First-principles data

Task: estimate the r²SCAN+rVV10 result for orthorhombic Ga<sub>2</sub>Mg<sub>2</sub>PN<sub>5</sub> (No. 36).
Answer: calculated direct band gap 3.29 eV

Q: What does DD-RSH-CAM with spin-orbit coupling give for ZrSnS3 (Pnma)?
A: The calculated band-gap energy is 1.64 eV.
Experiment gives ZrSnS3 (Pnma) a band gap of 1.21 eV (powder, optical measurement).

Task: estimate the r²SCAN result for orthorhombic HoBaLi<sub>3</sub>O<sub>4</sub> (No. 62) (remark: 4f levels left out).
Answer: calculated direct band gap 3.82 eV

Task: estimate the r²SCAN result for rhombohedral Sn<sub>2</sub>Al<sub>3</sub>Nb<sub>15</sub> (No. 155).
Answer: E<sub>form</sub> -0.22 eV/atom

Task: estimate the r²SCAN+rVV10 result for Ag2Be2SnS5 (P21).
Answer: calculated density 4.39 g/cm^3 and formation energy with respect to competing phases 62 meV atom⁻¹

Task: estimate the r²SCAN result for cubic Al<sub>5</sub>Ni<sub>6</sub>Hf<sub>2</sub> (No. 200).
Answer: E<sub>form</sub> -0.63 eV/atom

Q: What does r²SCAN+rVV10 give for orthorhombic sodium tellurate (No. 60)?
A: The volume per atom is 12.8 Å3/atom.
In the lab, it shows a volume of 13.22 Å³/atom (diffraction).

Q: What does r²SCAN give for monoclinic TiCrO<sub>4</sub> (No. 14)?
A: The volume per atom is 9.9 Å3/atom.

Q: What does r²SCAN give for tetragonal Ir<sub>3</sub>Co (No. 139)?
A: The largest atomic magnetic moment is 2.08 Bohr magnetons, the magnetic polarization J is 0.57 T, the abs((N_↑ − N_↓)/(N_↑ + N_↓)) at E<sub>F</sub> is 22 % and the E(lowest non-FM order) − E(FM) is 5 meV per magnetic atom.

Task: estimate the r²SCAN result for trigonal Ni<sub>3</sub>LaSb<sub>2</sub>O<sub>12</sub> (No. 147).
Answer: incompressibility 164 GPa

Task: estimate the r²SCAN result for cubic Mn<sub>3</sub>TaC (No. 221).
Answer: magnetization M 0.13 μ_B/atom

Task: estimate the r²SCAN result for trigonal Ti<sub>6</sub>N (No. 163).
Answer: volume per atom 15.4 Å3/atom